DFT results

According to PET-OMAD-S (machine-learned potential), tetragonal magnesium boron nitride (No. 123) (remark: without LO-TO splitting) has a maximum zone-center phonon frequency (no LO-TO splitting) of 1740 cm-1. At the HSE level, tetragonal C1 La1 Si2 V2 (No. 123) (remark: without LO-TO splitting) shows a maximum zone-center phonon frequency (no LO-TO splitting) of 610 cm-1. According to r²SCAN, orthorhombic Mg2 S3 Te1 Zn2 (No. 38) (-2.4% [010] uniaxial strain) (remark: without LO-TO splitting) has a maximum zone-center phonon frequency (no LO-TO splitting) of 393 cm-1. At the r2SCAN+D3(BJ)-ATM level, HfSiO4 (Pnc2) (on the lattice of SiGeO4) (remark: without LO-TO splitting) shows a maximum zone-center phonon frequency (no LO-TO splitting) of 1133 cm-1. Measurements on unstrained HfSiO4 (I41/amd) find a highest zone-centre phonon of 1018 cm⁻¹ (Raman spectroscopy).